formula  space group  case  theory  remark  result  expt.
orthorhombic TiMo₂  Cmmm  -  DFT (PBEsol)  -  density of states within about 0.2 eV of the Fermi level 1.072 states/eV per atom; shear modulus (Hill average) 52.64 GPa; Young's modulus (Hill average) 145.9 GPa; Drude plasma energy (mean over directions) 6.604 eV; resistivity times mean free path, ρλ (mean over directions) 6.349 10⁻¹⁶ Ω m²; Poisson's ratio (Hill average) 0.386  -
trigonal HgZn₃SSe₃  P3m1  -  Stillinger-Weber (force field)  -  bulk modulus 66 GPa  -
monoclinic Li₂ScBiTe₄  P2/m  -  DFT (PBEsol)  without LO-TO splitting  highest zone-center phonon 237 cm-1  -
cubic NbRuCu₄  F4̄3m  -  r2SCAN meta-GGA  -  theoretical band gap 0.00 eV  -
ZrCuAl2  Cmcm  -  r2SCAN meta-GGA  -  density 5.346 g/cm³; mean distance to the nearest neighbour 2.587 Å; lattice constant a 4.010 Å; lattice constant b 9.801 Å; lattice constant c 6.598 Å; mean distance from the Cu site to its 9 nearest neighbours 2.635 Å  -
HgAsAlSeTe3  P1  -  rev-vdW-DF2  -  formation energy -0.25 eV/atom  -
tetragonal Mn₃AuN  P4̄m2  -  r2SCAN meta-GGA  -  theoretical band gap 0.00 eV  -
monoclinic HfTiGeSi₃  C2  -  rev-vdW-DF2  -  density of states within about 0.4 eV of the Fermi level 0.352 states/eV per atom  -
NiSnGe  F-43m  -  r2SCAN+rVV10  -  theoretical band gap 0.00 eV  -
triclinic Ag₂AlInSeS₃  P1  -  SevenNet-0+D3(BJ) (machine-learned potential)  -  bulk modulus 57 GPa  -
tetragonal Ga₄SiGeTe₂  I4̄  -  DFT (PBEsol)  -  bulk modulus 54 GPa  -
tetragonal LiBaSb  P4/nmm  -  LMBJ  -  hole mass (harmonic mean over directions) 0.291 m_e  -
1T-VS₂  P3̄m1  +1.12% shear, axes [112̄0] and [0001]  PBEsol+SOC  -  theoretical band gap 0.00 eV  -
tetragonal Sr₂ZnTe₂F₂  P4̄m2  (100)-plane biaxial strain: +3.6%, cell clamped out of plane  DFT-LDA  -  energy relative to the unstrained cell 21.90 meV/atom; mean in-plane stress, positive in tension 3.966 GPa  -
cubic RbLiSeO₄  F4̄3m  -  DFT (PBEsol)  -  volume 19.0 Å³/atom  -
dolomite-type CdMgC₂O₆  R3̄  -  DFT (PBEsol)  -  formation energy -1.78 eV/atom  -
orthorhombic Ca₂HgF₆  Immm  (001)-plane biaxial strain: +2.4%, cell clamped out of plane  DFT (PBEsol)  -  lowest optical phonon at the zone centre (negative if imaginary) 82.28 cm⁻¹; mean electronic relative permittivity 2.719; long-wavelength refractive index (mean over directions) 1.649  -
tetragonal Sr₂SSe  P4/mmm  ε_biax = -1.5% in the (110) plane  GLLB-SC  -  theoretical band gap 4.54 eV  -
tetragonal Ca₄La₂AlInO₂  I4/mmm  -  DFT-LDA  doubtful: the cell and its end members may not have kept one structure  energy of mixing from Ca2LaAlO and Ca2LaInO in the P4/mmm structure 0.475 meV/atom  -
rhombohedral Ge₂SeTe  R3m  -  r2SCAN+rVV10  without LO-TO splitting  highest zone-center phonon 218 cm-1  -
monoclinic HfS₂  C2/m  -  HSE06+D3(BJ)  -  theoretical band gap 1.51 eV  HfS2 (CdI2-type layered hexagonal, P-3m1): band gap 2.01 eV (single crystal, 300 K, optical absorption)
monoclinic CdAg₂Zn  C2/m  -  PET-OMat-S (machine-learned potential)  doubtful: it relaxed to a cell whose proportions differ from the given one's by over 8%  volume 17.9 Å³/atom  -
tetragonal MgHf₂Ti  P4/mmm  -  r2SCAN meta-GGA  without LO-TO splitting  highest zone-center phonon 241 cm-1  -
orthorhombic CsTlTaSI₅  Imm2  -  r2SCAN meta-GGA  -  volume 41.3 Å³/atom  -